{"compound": "PbGe2SiO8", "space_group": "Cmmm", "method": "WC", "calculated smallest direct gap [eV]": 0.731}
{"compound": "Ba2TiSnO6", "space_group": "P4/mmm", "system": "biaxially strained by +1% in the (001) plane", "method": "DFT (LDA)", "calculated smallest direct gap [eV]": 2.058}
{"compound": "ScZnAlO4", "space_group": "R3m", "system": "+2% biaxial strain in (0001), no Poisson relaxation", "method": "DFT-PBE", "calculated smallest direct gap [eV]": 3.041}
{"compound": "In2GaAlSe6", "space_group": "Cm", "method": "PBE0@PBE", "calculated smallest direct gap [eV]": 2.126}
{"compound": "HfSiO4", "space_group": "C2", "method": "PBEsol0", "calculated smallest direct gap [eV]": 7.111}
{"compound": "PbMg2SeTe2", "space_group": "Imm2", "system": "under uniaxial strain of +2% in the [010] direction", "method": "DFT (r2SCAN)", "calculated smallest direct gap [eV]": 1.913}
{"compound": "ZrGe2N4", "space_group": "R3m", "system": "under uniaxial strain of +3% in the [0001] direction, other dimensions fixed", "method": "DFT-PBEsol", "calculated smallest direct gap [eV]": 0.696}
{"compound": "PtHgO2", "space_group": "P21/c", "method": "HSE06@PBE", "calculated smallest direct gap [eV]": 1.840}
{"compound": "InBr", "space_group": "Cmcm", "method": "hybrid DFT (HSE06)", "calculated smallest direct gap [eV]": 1.533, "measured": "smallest direct gap 2.33 eV (2 K, polarised reflection)"}
{"compound": "Pb2ZrTiO6", "space_group": "P4mm", "method": "HSEsol", "calculated smallest direct gap [eV]": 3.954}
{"compound": "YAlN2", "space_group": "P3m1", "method": "HSEsol", "calculated smallest direct gap [eV]": 3.581}
{"compound": "GaSc5N6", "space_group": "P-6m2", "system": "-1.5% uniaxial strain along [0001]", "method": "DFT (LDA)", "calculated smallest direct gap [eV]": 1.533}